First-principles data

PBEsol predicts that tetragonal MoN₄TiZr₂ in I4̄m2 has a volume of 11 Å³/atom.

rVV10 predicts that Ge2SSe in Pmn21 (+2.4% shear strain between [100] and [001]) has an energy relative to the unstrained cell of 1.430 meV/atom and a shear stress of 0.815 GPa.

SevenNet-0 (machine-learned potential) gives cubic ordered Mg₀.₂₅Zn₀.₇₅Se in Pm3̄m a formation energy of -0.6 eV/atom.

revPBE gives orthorhombic AlAs₃Ga₅P₃ in Pmm2 (-2% uniaxial strain along [001]) a calculated band gap of 1.2 eV.

LDA gives Zr3O in R32 a density of states within about 0.4 eV of the Fermi level of 0.670 states/eV per atom.

rev-vdW-DF2 predicts that trigonal MoSeTe in P3̄m1 has an energy relative to the P-6m2 order with 0% unlike pairs of -0.795 meV/atom.

PBEsol gives YTaO4 in P-4m2 (remark: doubtful) a formation energy of -3.1 eV/atom. In experiments on YTaO4 (M' monoclinic, P2/c), the formation enthalpy is -2067 kJ/mol (powder, 298 K, oxide melt solution calorimetry with literature oxide enthalpies).

PET-OMat-S (machine-learned potential) predicts that orthorhombic Hf₂KO₆Sc in Pmm2 (remark: without LO-TO splitting) has a highest zone-center phonon of 754 cm-1.

rigid-ion Morse (force field) predicts that tetragonal ordered Mg₀.₂Zn₀.₈O in I4̄m2 (remark: without LO-TO splitting) has a highest zone-center phonon of 683 cm-1.

PBE gives trigonal BGaP₂ in P3m1 a lowest optical phonon at the zone centre (negative if imaginary) of 120.3 cm⁻¹.

PBE+D3(BJ) predicts that AlB7N8 in Cmm2 (-3% uniaxial strain along [001], other dimensions held) has an electron effective mass of 0.72 m_e.

PBE gives orthorhombic KLuO₆Zr₂ in Pmm2 a volume of 15 Å³/atom.

LDA predicts that MnFePd3Co3 in P2/m (+4.5% biaxial strain in the (010) plane) has a magnetic moment of 1.5 μB/atom.

PET-OMAD-S (machine-learned potential) gives hexagonal SeSn₃Zr₅ in P6₃/mcm a volume of 21 Å³/atom.

PBE predicts that TaW3Si8 in Pmmm has a volume of 14 Å³/atom.

PBE predicts that PdNi3Ge2Si2 in Pm (-2% biaxial strain in the (001) plane) has a density of states within about 0.2 eV of the Fermi level of 0.336 states/eV per atom, an energy relative to the unstrained cell of 6.636 meV/atom and a mean in-plane stress, positive in tension of -4.141 GPa.

PBEsol gives orthorhombic HfNb₃O₈ in Cmmm a volume of 12 Å³/atom.

PBE predicts that a sheet of CuO₂Sn (remark: doubtful) has a density of states within about 0.2 eV of the Fermi level of 0.254 states/eV per atom.

rev-vdW-DF2 predicts that monoclinic Ge₂Se₃Sn₂Te in Pm has a shortest distance from Te to its first shell of neighbours of 2.771 Å and a longest distance from Te to its first shell of neighbours of 2.956 Å.

PBE predicts that NiHI in P63/mmc (+1.5% uniaxial strain along [0001]) has an energy relative to the unstrained cell of 1.394 meV/atom and a uniaxial stress, positive in tension of 1.714 GPa.

PET-OMAD-S (machine-learned potential) gives a sheet of WSe2 (+6% uniaxial strain in its plane, at right angles to a shortest lattice vector) an energy relative to the unstrained cell of 36.35 meV/atom and a uniaxial stress, positive in tension of 5.635 N/m.

LDA predicts that hexagonal CuS₂Zn in P6̄m2 has a density of states within about 0.4 eV of the Fermi level of 0.530 states/eV per atom.

LAK gives PtCu2 in Fm-3m a volume of 17 Å³/atom.

CHGNet 0.3.0 (machine-learned potential) gives tetragonal FO₂Ta in P4/mmm a volume of 16 Å³/atom.

PBE gives trigonal CdCrSTe in P3m1 (+0.5% uniaxial strain along [1-100]) a calculated band gap of 0.0 eV.

PET-OMat-S (machine-learned potential) gives hexagonal Fe₄MnNb in P6̄m2 (+2% biaxial strain in the (0001) plane) a volume of 13 Å³/atom.

PBE gives rhombohedral Al₂GaInO₆ in R3 (at 4 GPa) a lattice constant a of 5.052 Å, a lattice constant c of 13.46 Å, a density of 5.601 g/cm³, a mean distance to the nearest neighbour of 1.927 Å, a shortest distance from Ga to its first shell of neighbours of 1.929 Å and a longest distance from Ga to its first shell of neighbours of 2.109 Å.

HSE06 gives alpha-quartz O₂Si in P3₂21 a calculated band gap of 7.7 eV. As measured, it has a band gap of 9.0 eV (quartz, approximate).

RPBE predicts that cubic AlN in Fm3̄m has an energy relative to the wurtzite structure of 156.1 meV/atom.

PBE predicts that tetragonal GaHg₂Ni₃ in P4/mmm has a bulk modulus of 126 GPa.

PBE predicts that monoclinic GeMgO₇Si₂ in C2 has a formation energy of -2.4 eV/atom.

PBE gives orthorhombic BaO₆PbZr₂ in Pmm2 a calculated band gap of 3.3 eV.